Computed values

orthorhombic KCuNpS3 (space group Cmcm, no. 63)
functional: DFT-r2SCAN
elastic shear modulus: 21 GPa
E: 52 GPa

tetragonal Mn2TeO6 (space group P42/mnm, no. 136)
functional: r2SCAN+U
maximum local magnetic moment: 3.42 Bohr magnetons
volume magnetization μ_0M: 0.00 T
energy of the lowest non-ferromagnetic order relative to the ferromagnetic state: -24 meV per magnetic atom

monoclinic NaCu2InI6 (space group Pm, no. 6)
functional: DFT-HSE06
calculated energy gap: 0.3 eV

monoclinic CsTl4F5 (space group P21/m, no. 11)
functional: DFT-r2SCAN
mass per unit volume: 7.13 g cm⁻³
formation energy with respect to competing phases: 30 meV per atom
crystal binding energy relative to isolated atoms: 3.39 eV per atom

hexagonal Sr(OH)F (strontium hydroxyfluoride) (space group P63mc, no. 186)
functional: r2SCAN+rVV10
calculated energy gap: 5.3 eV

Cr2NiBe2 (space group I4/mmm)
functional: DFT-r2SCAN
bulk modulus K: 122 GPa

orthorhombic CuPN2 (space group Pna21, no. 33)
functional: DFT-r2SCAN
mass per unit volume: 5.28 g cm⁻³
formation energy with respect to competing phases: 37 meV per atom
crystal binding energy relative to isolated atoms: 4.46 eV per atom

double perovskite NaLa2OsO6
functional: DFT-PBE
maximum local magnetic moment: 1.30 Bohr magnetons
volume magnetization μ_0M: 0.00 T
energy of the lowest non-ferromagnetic order relative to the ferromagnetic state: -19 meV per magnetic atom

tetragonal CoCrO4 (cobalt chromate) (space group I41md, no. 109)
functional: DFT-r2SCAN
mass per unit volume: 5.42 g cm⁻³
crystal binding energy relative to isolated atoms: 4.91 eV per atom
DOS at the Fermi level: 0.174 per eV per atom
observed: CoCrO4 (phase not stated): density = 4 g/cm³ (298 K)

monoclinic CuAuI4 (space group C2/c, no. 15)
functional: DFT-HSE06
calculated minimum vertical gap between the valence and conduction bands: 1.35 eV
mass per unit volume: 5.20 g cm⁻³
formation energy with respect to competing phases: -1 meV per atom

rhombohedral K3La3Te2S4 (space group R-3m, no. 166)
functional: DFT-r2SCAN
mass per unit volume: 3.93 g cm⁻³
formation energy with respect to competing phases: 35 meV per atom
crystal binding energy relative to isolated atoms: 4.58 eV per atom

rhombohedral Bi2Sb2Te3Se3 (space group R3m, no. 160)
functional: DFT-HSE06
calculated energy gap: 0.5 eV

B2 PtAl (space group Pm-3m), no spin
functional: DFT-PBE
elastic shear modulus: 33 GPa
E: 93 GPa

triclinic NaVW2O8 (space group P1, no. 1)
functional: r2SCAN+U
atomic volume: 12 A^3/atom

tetragonal Ag2Se (silver selenide) (space group I41/acd, no. 142), spin-paired calculation
functional: DFT-r2SCAN
formation enthalpy: -0.1 eV per atom
observed: Ag2Se (P212121): formation enthalpy = -9 kcal/mol, or -0.13 eV/atom (298 K)

cubic BaCo4TcO7 (space group F-43m, no. 216)
functional: r2SCAN+U
maximum local magnetic moment: 2.37 Bohr magnetons
volume magnetization μ_0M: 0.00 T
energy of the lowest non-ferromagnetic order relative to the ferromagnetic state: -120 meV per magnetic atom

Heusler Ni2MnSn
functional: r2SCAN+rVV10
magnetic moment: 1.1 μ_B/atom
observed: saturation moment per atom = 1.012 μB (saturation magnetisation)

monoclinic BaMg5P4 (space group P2/c, no. 13)
functional: r2SCAN+rVV10
atomic volume: 23 A^3/atom

hexagonal GdMgAg (space group P-62m, no. 189)
functional: DFT-r2SCAN
mass per unit volume: 6.69 g cm⁻³
formation energy with respect to competing phases: -30 meV per atom
DOS at the Fermi level: 0.76 per eV per atom

triclinic (C4H4N2)(C2Br4) (space group P-1, no. 2)
functional: r2SCAN+rVV10
mass per unit volume: 2.72 g cm⁻³
formation energy with respect to competing phases: 388 meV per atom
crystal binding energy relative to isolated atoms: 4.29 eV per atom

trigonal BaZnO2 (barium zincate) (space group P3221, no. 154)
functional: DFT-HSE06
magnetic moment: 0.0 μ_B/atom

LiAl(SO4)2 (space group C2/m)
functional: DFT-r2SCAN
atomic volume: 11 A^3/atom

monoclinic BiCdSe2Br (space group C2/m, no. 12)
functional: r2SCAN+rVV10
mass per unit volume: 6.82 g cm⁻³
formation energy with respect to competing phases: -5 meV per atom
crystal binding energy relative to isolated atoms: 2.84 eV per atom

rhombohedral Mg5SeS4 (space group R-3m, no. 166)
functional: r2SCAN+rVV10
mass per unit volume: 3.03 g cm⁻³
formation energy with respect to competing phases: 8 meV per atom
crystal binding energy relative to isolated atoms: 4.05 eV per atom

rhombohedral Gd(NH2)3 (space group R-3c, no. 167)
functional: r2SCAN+rVV10
calculated energy gap: 3.7 eV

cubic NaNb3O8 (sodium triniobate) (space group Pm-3m, no. 221)
functional: DFT-r2SCAN
atomic volume: 10 A^3/atom
observed: NaNb3O8 (Pmmn): volume = 14.05 Å³/atom (diffraction)

rhombohedral SnP2S6 (space group R3, no. 146)
functional: DFT-HSE06
calculated energy gap: 2.2 eV
observed: band gap = 2.3 eV (layered rhombohedral R3, single crystal, UV-Vis-NIR transmission)

monoclinic Ba2PrNbO6 (space group P21/c, no. 14)
functional: r2SCANh
formation enthalpy: -3.3 eV per atom

orthorhombic Pd9Al (space group Cmmm, no. 65)
functional: DFT-PBE
atomic volume: 15 A^3/atom

cubic BeCO3 (beryllium carbonate) (space group P213, no. 198)
functional: DFT-r2SCAN
atomic volume: 16 A^3/atom

orthorhombic Li(NH3)I (space group Cmc21, no. 36)
functional: DFT-HSE06
calculated energy gap: 5.2 eV

MgMnF4 (space group I41md)
functional: DFT-r2SCAN
magnetic moment: 0.0 μ_B/atom